Calculated properties

Crystal; Symmetry; System; Theory; Remark; Maximum zone-center phonon frequency (no LO-TO splitting) [cm⁻¹]; observed
TiNb3Ta2C6; P3m1, no. 156; -; MACE-MPA-0 (machine-learned potential); without LO-TO splitting; 687; -
BiCdLiF6; P3, no. 143; -; DFT-r2SCAN; without LO-TO splitting; 426; -
Au4Pd2Ba; I4/mmm, no. 139; -; DFT-PBEsol; without LO-TO splitting; 195; -
HgCd2Se2Te; P3m1, no. 156; -; DFT-r2SCAN; without LO-TO splitting; 177; -
scheelite ZrGeO4; -; at 15 GPa; PET-OMAD-S (machine-learned potential); without LO-TO splitting; 819; ZrGeO4 (I41/a) at ambient pressure: highest zone-centre phonon 802 cm⁻¹ (powder, Raman spectroscopy)
GeTe2; P-3m1; -; HISS; without LO-TO splitting; 169; -
Hg3La2Ba; P4/mmm, no. 123; -; HSEsol; without LO-TO splitting; 96; -
GaKO2; I-42d, no. 122; -; DFT (LDA); without LO-TO splitting; 752; -
Ba4O3F; Pm-3m; -; DFT (LDA); without LO-TO splitting; 253; -
ordered AlP0.2Sb0.8; I-4, no. 82; +1.2% biaxial strain in the (001) plane; DFT-r2SCAN; without LO-TO splitting; 384; -
SnPbO3; R-3c, no. 167; -; DFT-PBEsol; without LO-TO splitting; 715; -
AuNa2KSe2; Pnnm, no. 58; -; DFT-HSE06; without LO-TO splitting; 236; -